Si2P2O (Cmc21) / SevenNet-0+D3(BJ) (machine-learned potential) / atomic volume 17.5 Å³/atom
NiAs-type MoN (P63/mmc), +1.5% biaxial strain in the (0001) plane / PET-OMat-S (machine-learned potential) / atomic volume 10.3 Å³/atom; vs experimental value: unstrained MoN (P63mc): volume = 10.01 Å³/atom (diffraction)
zirconium germanate (ZrGeO₄) (P4̄m2) / rigid-ion Morse (force field) / atomic volume 10.9 Å³/atom; vs experimental value: ZrGeO4 (I41/a): volume = 10.41 Å³/atom (diffraction)
InBSb₂ (P3m1) / MACE-MPA-0 (machine-learned potential) / atomic volume 26.3 Å³/atom
Al₂NP (P3m1), at 1.5 GPa / LDA / atomic volume 14.5 Å³/atom
zinc aluminate spinel / revPBE / atomic volume 9.9 Å³/atom; vs experimental value: volume = 9.44 Å³/atom (diffraction)
ordered Ga₀.₅Al₀.₅N (R3m) / MACE-MPA-0 (machine-learned potential) / atomic volume 11.2 Å³/atom
TaNi₆Al (P6₃/mmc) / PBE / atomic volume 11.8 Å³/atom
InGa₂P₃ (P6₃mc) / PET-OMat-S+D3(BJ) (machine-learned potential) / atomic volume 22.0 Å³/atom
LiSbS₂ (I4₁/amd) / PBEsol / atomic volume 19.7 Å³/atom
SnTiSi₂O₈ (I4̄m2) / PBE / atomic volume 10.6 Å³/atom
ordered Ge₀.₂₅Si₀.₇₅O₂ (Immm), +3% biaxial strain in the (010) plane / rigid-ion Morse (force field) / atomic volume 8.9 Å³/atom
NbVO5 (Cm), +0.8% biaxial strain in the (001) plane / PBEsol / atomic volume 13.1 Å³/atom
diamond-cubic Ge (Fd-3m) / PBE / atomic volume 23.9 Å³/atom; vs experimental value: volume = 22.64 Å³/atom (298 K, diffraction)
Sc2BiAlO6 (R3), +2% uniaxial strain along [0001] / SevenNet-0 (machine-learned potential) / atomic volume 12.3 Å³/atom
cadmium indium selenide (CdIn₂Se₄) (I4̄2m) / PET-MAD-S 1.6 (machine-learned potential) / atomic volume 29.1 Å³/atom